Simulation summary

* trigonal FeAl2Co3 in #164: DFT-PBEsol density of states within about 0.4 eV of the Fermi level 0.453 states/eV per atom, spin polarisation near the Fermi level 14.06 %, largest spin moment on one atom 2.659 μB, energy of mixing from CoFe and CoAl in the Pm-3m structure -4.628 meV/atom
* α-quartz germanium dioxide: DFT-HSE06 calculated smallest direct gap 4.973 eV; vs experiment: band gap = 6.6 eV (hexagonal, quartz type)
* Cu2Sb-type manganese aluminum germanide, (100) surface, 3.8 Å thick film: DFT (LDA) (remark: doubtful: it includes the strain energy of another functional's geometry) surface energy 1.73 J/m2
* rhombohedral PbMgSeTe in #160: GLLB-SC hole mass (harmonic mean over directions) 0.324 m_e
* Ni2B in I4/mcm, (100) surface, 9.8 Å film: DFT (LDA) surface energy 3.41 J/m2
* sodium sulfide, (111)-oriented slab, thickness ~11 Å, K replacing the outermost Na atoms: HSE06@PBE electron affinity 0.84 eV
* triclinic CuC2N2S2 in #2, free-standing 2D crystal, 2 monolayers: DFT-PBEsol (remark: not the ground state; doubtful: the run may have ended in a false, metastable or unconverged electronic or spin state) calculated band gap 0.00 eV; vs experiment: bulk CuC2N2S2 (triclinic chain structure, P-1): band gap = 1.3 eV (powder, diffuse reflectance)
* trigonal GaAlN2 in #156, (11-20) surface, 7.9 Å thick film: DFT-PBEsol surface energy 2.14 J/m2